yttrium tantalum oxide (YTaO4) [#115], external pressure of 3 GPa; PW91; mean atomic volume 11.4 Å³/atom; vs experimental value: YTaO4 (P2/c) at ambient pressure: volume 12.22 Å³/atom (diffraction)
tungsten titanium oxide (WTi3O8) [#10]; PW91 (remark: doubtful); average DOS within approximately ±0.4 eV of the Fermi level 0.404 states/eV per atom
hafnium niobium oxide (HfNbO4) [#123]; SCAN; average DOS within approximately ±0.2 eV of the Fermi level 0.788 states/eV per atom
hafnium cobalt nickel silicide (Hf6CoNi3Si6) [#8]; DFT (PBEsol); mean atomic volume 14.8 Å³/atom
ilmenite-type MgSnO3; hybrid DFT (HSE06); calculated minimum direct band gap 4.888 eV
AsSb3STe5 [R3m]; RPBE+D3(BJ); harmonic mean of the directional hole effective masses 0.137 m₀
LuScTaNbO8 [P2], +3% biaxial strain in the (010) plane; DFT (PBEsol); harmonic mean of the directional hole effective masses 2.101 m₀; strain energy per atom 20.07 meV atom⁻¹; mean biaxial stress (tension positive) 9.063 GPa
lithium chromium niobium oxide (Li2Cr3NbO8) [#166], in the Li2Ti3NbO8 lattice; revPBE; largest local spin magnetic moment μ_spin 2.834 μ_B
BiAs [P63/mmc]; revPBE (remark: doubtful); average DOS within approximately ±0.2 eV of the Fermi level 0.310 states/eV per atom
vanadium tungsten oxide (VWO5) [#107]; DFT (PBEsol); ΔEf -2.15 eV atom⁻¹
tantalum niobium oxide (TaNbO5) [#11], under uniaxial strain of -3.6% in the [010] direction; HSE06@PBE; calculated minimum direct band gap 4.791 eV
Si4GeSn3 [P2]; revTPSS; average DOS within approximately ±0.2 eV of the Fermi level 0.036 states/eV per atom
barium strontium titanium oxide (Ba2SrTi3O9) [#65], under uniaxial strain of +1.6% in the [100] direction; DFT (r2SCAN); lattice constant a 5.708 angstrom; b-axis lattice constant 16.79 angstrom; c 3.951 angstrom; crystal density 5.698 g cm⁻³; mean nearest-neighbour distance 2.145 angstrom; distance from oxygen to the closest atom in its first coordination shell 1.975 angstrom
lithium silver chloride (Li4AgCl5) [#166], under uniaxial strain of +2% in the [11-20] direction; DFT (PBE); strain energy per atom 0.783 meV atom⁻¹; longitudinal stress in uniaxial tension (+) or compression (−) 0.779 GPa
hafnium zirconium oxide (HfZrO4) [#7], (010)-plane biaxial strain: -0.5%; SevenNet-l3i5 (machine-learned potential); strain energy per atom 0.449 meV atom⁻¹; mean biaxial stress (tension positive) -1.197 GPa
titanium tungsten niobium silicide (TiW2NbSi4) [#25]; PET-OMat-S (machine-learned potential); bulk modulus 168 GPa
B6N5Sb [#155]; GFN1-xTB (tight binding) (remark: doubtful: it relaxed to a cell whose proportions differ from the given one's by over 8%); C13 15.74 GPa; C33 43.59 GPa; C44 13.53 GPa
In3Ga4P2As5 [#160]; DFT (PBEsol); ΔEf -0.25 eV atom⁻¹
wurtzite AlN [P63mc]; DFT (PBEsol); CBM effective mass 0.29 m₀
manganese nickel selenide (MnNiSe2) [#160]; DFT (LDA); magnetic moment per atom 0.78 Bohr magnetons per atom
HfTi3O8 [Cmmm], +1.5% uniaxial strain along [010], other dimensions held; GFN1-xTB (tight binding); calculated minimum direct band gap 1.476 eV
Ti2RuAl3 [I-4m2]; DFT (PBE); mean atomic volume 15.8 Å³/atom
fcc Sn, under uniaxial strain of -1.2% in the [111] direction; PET-MAD-S 1.6 (machine-learned potential); mean atomic volume 27.1 Å³/atom; vs experimental value: unstrained Sn (I41/amd): volume 27.05 Å³/atom (diffraction)
beryllium cadmium oxide (BeCd3O4) [#121]; WC; calculated minimum direct band gap 0.430 eV
GeSi6C6Sn [#160], under uniaxial strain of +2% in the [11-20] direction; DFT (LDA); average DOS within approximately ±0.4 eV of the Fermi level 0.118 states/eV per atom
NaBaZrBiO6 [#129]; DFT (PBE) (remark: doubtful); CBM effective mass 0.38 m₀
potassium gold aluminum iodide (K2AuAlI6) [#123]; SevenNet-0 (machine-learned potential); wavenumber of the lowest-lying optical phonon at the Brillouin zone centre (negative if imaginary) -30.62 cm⁻¹
monoclinic NiP2 [C2/c], +1.6% biaxial strain in the (100) plane; DFT (r2SCAN) (remark: without LO-TO splitting); ω_max(Γ) 445 cm⁻¹
scandium zinc indium oxide (ScZnInO4) [#160], +1.5% shear, axes [0001] and [1-100]; DFT (PBE); mean nearest-neighbour distance 2.054 angstrom; distance from oxygen to the closest atom in its first coordination shell 1.985 angstrom; d_max from O to its first coordination shell 2.263 angstrom
gallium aluminum phosphide (GaAlP2) [#156], under uniaxial strain of -3% in the [11-20] direction; DFT (PBEsol); static k value 11.5
WZrS3Se [#156], external pressure of 2 GPa; DFT (PBEsol); average DOS within approximately ±0.2 eV of the Fermi level 0.285 states/eV per atom
rock salt SnAs [#225]; DFT (r2SCAN); mean atomic volume 23.8 Å³/atom